First-principles data

[PBEsol0] AlInO3 [P63/mmc], +1% uniaxial strain along [0001]: theoretical E_gap = 4.6 eV
[HSE06@PBE] GaIn3S2Se2 [P3m1], -4.5% biaxial strain in the (0001) plane, other dimensions held: theoretical E_gap = 1.9 eV
[PBE0+D3(BJ)-ATM] InN4ScY2 [Cm], -2% biaxial strain in the (001) plane: theoretical E_gap = 2.7 eV
[DFT (LDA)] Co3Fe3Si2 [R3m]: theoretical E_gap = 0.0 eV
[GW (G₀W₀@PBE)] AlBiLaO6Sc [R3], +5.4% shear strain between [11-20] and [1-100]: theoretical E_gap = 3.5 eV
[DFT-PBEsol] InN5Sc2Y2 [Immm]: theoretical E_gap = 0.5 eV
[PBE0] orthorhombic calcium manganite, spins ferromagnetic: theoretical E_gap = 2.5 eV [measured: CaMnO3 (Pnma): band gap = 1.55 eV (onset of optical conductivity)]
[HSE06@PBE] Na2O3Pt [Fddd], -3% biaxial strain in the (001) plane, other dimensions held: theoretical E_gap = 3.3 eV
[HSE06@PBE] LiNbO3-type magnesium metasilicate, -2.4% uniaxial strain along [1-100]: theoretical E_gap = 7.6 eV [measured: unstrained MgSiO3 (enstatite, Pbca): band gap = 8.8 eV (300 K, normal-incidence specular reflectance)]
[DFT-PBE] Bi5Sb3 [R3m], -0.8% uniaxial strain along [11-20]: theoretical E_gap = 0.0 eV
[DFT-PBE] HfO6SnSr2 [I4/m], -2% biaxial strain in the (001) plane: theoretical E_gap = 4.6 eV
[DFT-PBEsol] AsGaInP [P3m1], -1.6% biaxial strain in the (0001) plane: theoretical E_gap = 0.0 eV